rhombohedral Cd3GeI8 (R-3m, rhombohedral), -0.5% (0001) biaxial strain | r²SCAN+rVV10 | a-axis length: 8.439 Å | c-axis length: 20.85 Å | ρ: 5.521 g/cm³ | ⟨d_NN⟩: 2.991 Å | smallest first-neighbour distance of cadmium: 2.983 Å | first-shell Cd bond distance (max.): 2.996 Å
trigonal ZrHfNbN3 (P3m1, trigonal) | DFT (r2SCAN) | a-axis length: 3.194 Å | c-axis length: 7.781 Å | ρ: 9.773 g/cm³ | ⟨d_NN⟩: 2.232 Å | smallest first-neighbour distance of niobium: 2.230 Å | first-shell Nb bond distance (max.): 2.268 Å
orthorhombic Mg2LaPd2 (Fmmm, orthorhombic) | DFT (r2SCAN) | a-axis length: 5.876 Å | b-axis length: 5.899 Å | c-axis length: 12.41 Å | ρ: 6.184 g/cm³ | ⟨d_NN⟩: 2.817 Å | average nearest-neighbor distance around Mg (CN = 8): 2.828 Å
orthorhombic ordered Ga0.25Al0.75As0.25Sb0.75 (Amm2, orthorhombic), pressurized to 4 GPa | hybrid DFT (HSE06) | a-axis length: 4.195 Å | b-axis length: 8.393 Å | c-axis length: 11.85 Å | ρ: 4.706 g/cm³ | ⟨d_NN⟩: 2.525 Å | smallest first-neighbour distance of antimony: 2.577 Å
tetragonal Mg2CuAlSe4 (I-42m, tetragonal) | hybrid DFT (HSE06) | a-axis length: 5.798 Å | c-axis length: 11.49 Å | ρ: 3.913 g/cm³ | ⟨d_NN⟩: 2.454 Å | smallest first-neighbour distance of selenium: 2.403 Å | first-shell Se bond distance (max.): 2.563 Å
rhombohedral Ba3Y4O9 (R3, rhombohedral) | DFT-PBEsol | a-axis length: 6.046 Å | c-axis length: 25.28 Å | ρ: 5.674 g/cm³ | ⟨d_NN⟩: 2.293 Å; vs expt.: a = 6.11, c = 25.187 Å (293 K, X-ray and neutron powder diffraction)
hexagonal Tm2In (P63/mmc, hexagonal), pressurized to 4 GPa | DFT-PBEsol | a-axis length: 5.170 Å | c-axis length: 6.528 Å | ρ: 9.950 g/cm³ | ⟨d_NN⟩: 3.078 Å | smallest first-neighbour distance of indium: 2.985 Å | first-shell In bond distance (max.): 3.402 Å; vs expt.: Tm2In (P63/mmc) at ambient pressure: a = 5.274, c = 6.621 Å (diffraction)
hexagonal Hf6NiGe2 (P-62m, hexagonal), under uniaxial strain of +0.5% in the [0001] direction | DFT (r2SCAN) | a-axis length: 7.464 Å | c-axis length: 3.537 Å | ρ: 12.40 g/cm³ | ⟨d_NN⟩: 2.733 Å | smallest first-neighbour distance of hafnium: 2.569 Å | first-shell Hf bond distance (max.): 3.537 Å
tetragonal HfTiNbPd (P4mm, tetragonal) | DFT (r2SCAN) | a-axis length: 3.269 Å | c-axis length: 6.603 Å | ρ: 10.02 g/cm³ | ⟨d_NN⟩: 2.810 Å
Cd4HgSSe4 (R3m) | hybrid DFT (HSE06) | a-axis length: 4.313 Å | c-axis length: 52.82 Å | ρ: 5.844 g/cm³ | ⟨d_NN⟩: 2.628 Å
monoclinic ZnB2O4 (C2/c, monoclinic) | DFT (r2SCAN) | a-axis length: 9.250 Å | b-axis length: 5.736 Å | c-axis length: 4.398 Å | ρ: 4.472 g/cm³ | ⟨d_NN⟩: 1.541 Å | cell angle beta (conventional cell): 106.0 °; vs expt.: ZnB2O4 (phase not stated): density = 4.2 g/cm³ (single crystal)
orthorhombic Al2B4N3P3 (C222, orthorhombic) | DFT (r2SCAN) | a-axis length: 4.504 Å | b-axis length: 13.43 Å | c-axis length: 4.056 Å | ρ: 3.143 g/cm³ | ⟨d_NN⟩: 1.767 Å